Computed values

| formula | symmetry | functional | atomic volume [Å^3/atom] | experimental value |
|---|---|---|---|---|
| Zn$_{2}$Pd$_{4}$TiMg | #123 | r2SCAN | 14.7 | - |
| Na2Ni(SeO4)2 | P-1 | r²SCAN+U | 13.5 | - |
| AcMg6In2 | P4/mmm | r2SCAN | 25.7 | - |
| ordered ZrCu$_{2}$Ga$_{0.5}$Al$_{0.5}$ | #164 | r2SCAN | 15.2 | - |
| MgCu$_{3}$Rb$_{2}$F$_{12}$ | #166 | r2SCAN | 14.4 | - |
| AmCe$_{5}$P$_{6}$ | #12 | r²SCAN+rVV10 | 25.2 | - |
| UCdLi$_{2}$Se$_{4}$ | #10 | r2SCAN | 22.9 | - |
| Bi$_{8}$Pt$_{5}$I$_{3}$ | #12 | r²SCAN+rVV10 | 28.5 | - |
| La8NiRh2C | P2/m | r2SCAN | 30.9 | - |
| Bi$_{2}$ScNaRb$_{2}$ | #72 | r²SCAN+rVV10 | 37.9 | - |
| NbPrBa$_{2}$O$_{6}$ | #14 | r2SCAN | 16.1 | volume = 15.77 Å³/atom (diffraction) |
| V$_{3}$BaK$_{2}$F$_{12}$ | #12 | r²SCAN+U | 16.1 | - |
| InZn$_{2}$Ca | #51 | r2SCAN | 20.9 | - |
| CuRhO3 | Cmmm | r2SCAN | 10.4 | - |
| B2 RhTi | #221 | r2SCAN | 14.8 | RhTi (P4/mmm): volume = 14.60 Å³/atom (diffraction) |
| TaZr$_{3}$ | #59 | r2SCAN | 21.8 | - |